rammelsbergite (nickel diarsenide), (001) biaxial strain, ε = +2.25% by r²SCAN+rVV10 → volume 16.5 Å3/atom [measured: unstrained NiAs2 (Pnnm): volume = 16.29 Å³/atom (diffraction)]
S1 Se3 Zn4 (Amm2), uniaxial ε_[010] = -1.5%, ε_⊥ = 0 by AM05 → electron effective mass m* 0.12 m0
Cu1 Nb3 (Cmmm) by r²SCAN+rVV10 → volume 16.3 Å3/atom
Ga1 O3 Y1 (R3c) by mBJ → hole eff. mass (directional harmonic avg.) 2.540 m0